formula; symmetry; functional; theoretical bandgap energy [eV]; measured
chalcopyrite ZnGeP2; I-42d; AM05; 1.24; band gap = 2.0 eV (single crystal, absorption edge and electroreflectance)